First-principles data

| Crystal | Space group | Case | Theory | Remark | Result | observed |
|---|---|---|---|---|---|---|
| cubic NaCsTe | F-43m | - | PBEsol | - | formation enthalpy -0.84 eV/atom | - |
| Pt2MgGa | P4/mmm | on the lattice of Pt2AgGa | r2SCAN | - | electronic density of states near the Fermi level (within about 0.2 eV) 0.233 states/eV per atom | - |
| tetragonal CaCu2SiP | I4mm | - | HISS | without LO-TO splitting | highest-frequency Γ mode without LO–TO splitting 468 cm^-1 | - |
| rhombohedral Sc5Al2N7 | R-3m | +1% isotropic strain within the (0001) plane | PBEsol | - | calculated minimum direct energy gap 1.283 eV | - |
| tetragonal ordered Na0.5Li1.5O | P-4m2 | - | PET-MAD-S 1.6+D3(BJ) (machine-learned potential) | - | atomic volume 9.3 Å³/atom | - |
| GaBP2 | P-4m2 | -0.8% uniaxial strain along [100] | PBEsol+D3 | - | calculated minimum direct energy gap 0.650 eV | - |
| tetragonal K2NaAuO | P4/mmm | - | vdW-DF3-opt2 | - | atomic volume 25.1 Å³/atom | - |
| ScIn2AlN4 | I-4 | - | PBEsol | - | bulk modulus B0 153 GPa | - |
| Y2RuSi | Amm2 | - | PBEsol | - | lowest zone-center optical phonon frequency (negative if imaginary) 96.55 cm^-1; total EPC strength λ 0.389; electron mean free path λ (300 K) 4.149 nm | - |
| tetragonal KNa2VO4 | I-42m | P = 2.5 GPa | r2SCAN+D3(BJ) | - | atomic volume 13.9 Å³/atom | - |
| monoclinic TiTe2Se | P21/m | - | rVV10 | - | formation enthalpy -0.57 eV/atom | - |
| orthorhombic In2GeSTe2 | Fmm2 | - | PET-OMAD-S (machine-learned potential) | - | atomic volume 25.5 Å³/atom | - |
| monoclinic Cu4Ta3NbO12 | C2 | - | PBEsol | - | Hill shear modulus 26.43 GPa; Hill Young's modulus EH 67.82 GPa; frequency of the highest optical mode at Γ in the computed cell 902.0 cm^-1; CuNbO3–CuTaO3 mixing energy (C2/m endmembers as reference) 1.119 meV/atom; Poisson's ratio (Hill) 0.283; longitudinal sound speed in the polycrystalline material 3.664 km s⁻¹ | - |
| MgZr4Cu | P4/mmm | - | SevenNet-l3i5 (machine-learned potential) | without LO-TO splitting | highest-frequency Γ mode without LO–TO splitting 225 cm^-1 | - |
| monoclinic Sc2AgP2O | C2/m | - | PBEsol | - | electronic density of states near the Fermi level (within about 0.4 eV) 0.124 states/eV per atom; Hill shear modulus 43.14 GPa; Hill Young's modulus EH 113.8 GPa; Poisson's ratio (Hill) 0.319; longitudinal sound speed in the polycrystalline material 5.773 km s⁻¹; polycrystalline transverse sound velocity 2.973 km s⁻¹ | - |
| cubic ordered LiMg0.5Zn0.5 | Fm-3m | - | PBEsol | - | atomic volume 16.4 Å³/atom | - |
| tetragonal Mg2CdZnTe4 | I-4 | - | PBEsol | - | n∞ (orientational average) 2.648 | - |
| tetragonal RbNa2TeF | P4/mmm | - | r2SCAN | - | atomic volume 25.8 Å³/atom | - |
| tetragonal SnGeSi4 | I-4m2 | -1.5% isotropic strain within the (001) plane | r2SCAN | - | a-axis length 3.935 Å; lattice parameter c 17.25 Å; density 3.777 g/cm3; nearest-neighbor distance averaged over all atoms 2.401 Å; distance from tin to the closest atom in its first coordination shell 2.543 Å; maximum distance from Sn to its first-shell neighbors 2.543 Å | - |
| ZnAl2Se4 | P-42m | +0.75% uniaxial strain along [110] | PBEsol+U | - | atomic volume 23.5 Å³/atom | unstrained ZnAl2Se4 (I-4): volume = 23.58 Å³/atom (diffraction) |
| rhombohedral ordered Sc0.5In0.5N | R-3m | - | PBEsol | - | lowest zone-center optical phonon frequency (negative if imaginary) 133.2 cm^-1; relative permittivity εr (electronic contribution, averaged over directions) 9.060; average lattice thermal conductivity at 300 K 11.88 W/m-K; lattice thermal conductivity perpendicular to the c axis at 300 K 12.40 W/m-K; κL,c(300 K) 10.85 W/m-K; mean phonon thermal conductivity κph at 300 K, excluding phonon-isotope scattering 11.89 W/m-K | - |
| trigonal Ba3Zr2PbO9 | P-3m1 | - | WC | doubtful | orientationally averaged effective hole mass (harmonic average) 1.140 m₀ | - |
| tetragonal Sr2ZnTe2F2 | P-4m2 | - | RS-DDH | - | calculated VBM–CBM gap 3.02 eV | - |
| tetragonal Mo2RuNi | P4/mmm | - | LDA | - | atomic volume 13.3 Å³/atom | - |